Calculations on monoclinic intermetallic RaBaPb (Pm) with r2SCAN+rVV10 yield a shear modulus G of 10 GPa and a tensile modulus of 26 GPa. With r2SCAN, we obtain for trigonal BaZn2As2 (barium zinc arsenide) (P-3m1) a shear modulus G of 35 GPa and a tensile modulus of 87 GPa. Calculations on calcite-type TiBO3 (R-3c) with PBE yield a shear modulus G of 69.1 GPa and a tensile modulus of 183 GPa. Calculations on TaReB (Pmma) with PBE yield a shear modulus G of 187 GPa and a tensile modulus of 467 GPa. With r2SCAN, we obtain for tetragonal Rh2FeSi (rhodium iron silicide) (I4/mmm) a shear modulus G of 77 GPa and a tensile modulus of 208 GPa. With r2SCAN+rVV10, we obtain for orthorhombic Ba3ThSe7 (barium thorium selenide) (Imm2) a shear modulus G of 21 GPa and a tensile modulus of 55 GPa. Calculations on monoclinic Tl3Hg3ScO3 (thallium mercury scandium oxide) (C2/m) with r2SCAN+rVV10 yield a shear modulus G of 11 GPa and a tensile modulus of 29 GPa. Calculations on tetragonal HoB2C2 (P4/mbm) with PBE yield a shear modulus G of 127 GPa and a tensile modulus of 309 GPa. Calculations on GdB6 (Pm-3m) with r2SCAN yield a shear modulus G of 102 GPa and a tensile modulus of 258 GPa. Experimentally, it has a Young's modulus of 209 GPa (polycrystal, 96.7% dense). Calculations on Li2Mg5Ni3O10 (P-1) with r2SCAN yield a shear modulus G of 111 GPa and a tensile modulus of 270 GPa. With r2SCAN, we obtain for LiZnAlF6 (P-31c) a shear modulus G of 51 GPa and a tensile modulus of 131 GPa. Calculations on Sc3CrC4 (Immm) with r2SCAN yield a shear modulus G of 130.3 GPa and a tensile modulus of 312 GPa.